* rock-salt BaS: B3LYP calculated smallest valence-to-conduction band separation at the same k-point 3.79 eV [experiment: smallest direct gap 3.94 eV (NaCl structure, 2 K, at X)]
* BaIn2O4 (space group P21/c), on the r2SCAN structure: HSE06 with spin-orbit coupling calculated smallest valence-to-conduction band separation at the same k-point 2.71 eV [experiment: band gap 2.8 eV (monoclinic, powder, diffuse reflectance)]